DFT-HSE06 predicts that Pt₂Co₃Ni₂Al₇ (P2/m, No. 10) has an average DOS within approximately ±0.4 eV of the Fermi level of 0.178 states/eV per atom, a degree of spin polarisation around E_F of 14.69 % and a largest local spin magnetic moment μ_spin of 1.477 Bohr magnetons.
vdW-DF2 predicts that a neutral vacant S site (Va_S) (next to 1 Hf and 2 V) in a sheet of Hf₂VS₄Te₂ (27-site supercell) has an average DOS within approximately ±0.4 eV of the Fermi level of 0.306 states/eV per atom, a degree of spin polarisation around E_F of 57.87 %, a M_tot per cell of 6.184 Bohr magnetons and a largest local spin magnetic moment μ_spin of 2.028 Bohr magnetons.
DFT-PBEsol gives Na replacing Mg (NaMg) in monoclinic magnesium wolframate (1 in every 4 substituted) a calculated widest DOS gap near the Fermi level E_F of 3.431 eV and a calculated energy gap between occupied and unoccupied states of 0.000 eV. As measured, undoped MgWO4 (wolframite, monoclinic, P2/c) has a band gap of 4.06 eV.
r²SCAN+SOC gives Hf replacing Sr (HfSr) (9-fold site) in Sr₂Ir₂InSi (P4mm, No. 99) (1 in every 8 substituted) a substitution energy E_sub of 0.52 eV.
AM05 predicts that a BaAu₄As₂(1 0 0) slab (C2/m, No. 12) (12.0 Å thick) has a workfunction of 3.59 eV.
vdW-DF-C09 predicts that a Ta₂Pt(1 1 0) slab (I4/mmm, No. 139) (9.9 Å thick) (remark: doubtful: it includes the strain energy of another functional's geometry) has a surface energy γ of 3.33 J m⁻².
DFT-r2SCAN gives Li replacing Al (LiAl) in A15 triniobium aluminide (Pm-3n, No. 223) (doped with 12.5% lithium) an average DOS within approximately ±0.4 eV of the Fermi level of 1.194 states/eV per atom.
r²SCAN+rVV10 predicts that the neutral Se self-interstitial (Seᵢ) in WMoSe₃Te (Pmm2, No. 25) (vs. pure elements, 24 atoms/cell) (remark: doubtful: the cells may differ in a second way, such as a distortion that only some of them made, so their differences needn't come from the stated change) has a ΔE_f of 2.76 eV.